DFT results

r2SCAN+rVV10 predicts that cubic CoTi intermetallic in Pm-3m (in the unit cell of CoFe) has a mean carrier speed at the Fermi energy of 4.680 10⁵ m/s.
LDA predicts that an ultrathin sheet of BiSbIBr5 (remark: doubtful) has an electron affinity χ of 4.67 eV.
PET-MAD-S 1.6+D3(BJ) (machine-learned potential) predicts that BiSb3SeTe5 in Cm (-3% biaxial strain in the (001) plane) has a volume of 31.4 Å3/atom.
PBEsol gives tetragonal VTaO4 (vanadium tantalum oxide) in I-4m2 (spins antiparallel between neighbouring (001) planes) a calculated band gap of 0.00 eV.
PBE gives orthorhombic ordered Sc0.5In0.25Al0.25N in Pmmm ((001) in-plane biaxial strain of +1.5%) a maximum first-shell bond length around nitrogen of 2.369 Å and an ε⊥ (normal to the (001) plane) of -0.665 %.
PBEsol gives cubic Ce3Tl intermetallic in Pm-3m ((001) in-plane biaxial strain of +1%) a mass per unit volume of 9.850 g/cm³, an average nearest-neighbor distance of 3.328 Å, a shortest Tl nearest-neighbour distance of 3.328 Å, a maximum first-shell bond length around thallium of 3.364 Å and an ε⊥ (normal to the (001) plane) of -1.178 %.
LDA predicts that Al6P5As in P3m1 (+2% biaxial strain in the (0001) plane) has a calculated band gap of 1.32 eV.
optB88-vdW predicts that monoclinic PtPdTeSe3 in Pc ((001) in-plane biaxial strain of +1%) (remark: doubtful: it relaxed to a cell whose proportions differ from the given one's by over 8%) has a volume of 24.9 Å3/atom.
PBE gives rhombohedral YBiCr2O6 (yttrium bismuth chromium oxide) in R3 ((0001) in-plane biaxial strain of +3.6%) an ε⊥ (normal to the (0001) plane) of -4.580 %.
optB88-vdW gives monoclinic ordered SnS0.25Se0.25Te0.5 in P2/m a volume of 30.7 Å3/atom.
SevenNet-l3i5 (machine-learned potential) predicts that NaAlSiO4 in P63 has a volume of 14.4 Å3/atom. Measurements on NaAlSiO4 (P32) find a volume of 13.44 Å³/atom (300 K, diffraction).
PBEsol gives CdO in F-43m (remark: without LO-TO splitting) a highest optical phonon frequency at Γ of 336 cm^-1. In the lab, CdO (rocksalt, Fm-3m) shows a highest zone-centre phonon of 262 cm⁻¹ (infrared measurements).
r2SCAN gives NbN in Fm-3m (remark: doubtful: it includes the strain energy of another functional's geometry) an E_f of -1.11 eV atom⁻¹. Experimentally, NbN (phase not stated) has a formation enthalpy of -236.4 kJ/mol (298.15 K).
PBE gives B2 ScCd a density of states within about 0.2 eV of the Fermi energy of 1.061 states/eV per atom and a mean carrier speed at the Fermi energy of 3.322 10⁵ m/s.
PET-OMat-S (machine-learned potential) predicts that hexagonal ordered W0.5Mo0.5Co3 in P-6m2 ((0001) in-plane biaxial strain of +0.5%) has a total energy per atom referenced to zero strain of 0.873 meV/atom and an average in-plane normal stress (+ tensile, − compressive) of 2.425 GPa.
PBEsol gives rhombohedral lithium bismuthate in R3c a bulk modulus K of 97 GPa.
r2SCAN gives cubic Y3InP4 (yttrium indium phosphide) in Pm-3m a density of states within about 0.2 eV of the Fermi energy of 0.155 states/eV per atom, a shear modulus (VRH average) of 53.63 GPa, a Young's modulus E in the Hill approximation of 133.4 GPa, an elastic stiffness constant C11 of 187.2 GPa, an elastic stiffness constant C12 of 36.73 GPa and an elastic stiffness constant C44 of 42.65 GPa.
PBEsol predicts that tetragonal ZrNb2CN2 in I4/mmm ((110) in-plane biaxial strain of +3%) has an a-axis lattice constant of 3.201 Å, a lattice constant c of 13.72 Å, a mass per unit volume of 7.498 g/cm³, an average nearest-neighbor distance of 2.200 Å, a shortest N nearest-neighbour distance of 2.222 Å and a maximum first-shell bond length around nitrogen of 2.342 Å.
PBEsol gives trigonal RhPt2Ni intermetallic in P3m1 a density of states within about 0.2 eV of the Fermi energy of 1.687 states/eV per atom, a mean carrier speed at the Fermi energy of 2.894 10⁵ m/s, a spin polarization around the Fermi energy of -25.74 % and a maximum local spin moment of 0.840 μB.
rVV10 gives Mn2SbPSe6 in R3 (+2.4% biaxial strain in the (0001) plane) a volume of 24.9 Å3/atom.
revTPSS gives Ru2GeSi in P4/mmm (+2% biaxial strain in the (110) plane) a calculated band gap of 0.00 eV. Experiment gives unstrained RuSi0.5Ge0.5 (alloy, P213) a band gap of 0.2 eV (electrical transport).
SevenNet-0 (machine-learned potential) predicts that YbMg2Bi2 in P-3m1 (-2.4% biaxial strain in the (0001) plane) has a volume of 30.1 Å3/atom. In experiments on unstrained YbMg2Bi2 (P-3m1), the volume is 29.57 Å³/atom (173 K, diffraction).
PET-OMat-S (machine-learned potential) gives rhombohedral RhCu5Al2 intermetallic in R-3m a bulk modulus K of 148 GPa.
PBE+D3(BJ) predicts that trigonal AgAuBr2 (silver gold bromide) in P3m1 has an a-axis lattice constant of 4.210 Å, a lattice constant c of 13.75 Å, a mass per unit volume of 7.314 g/cm³ and an average nearest-neighbor distance of 2.755 Å.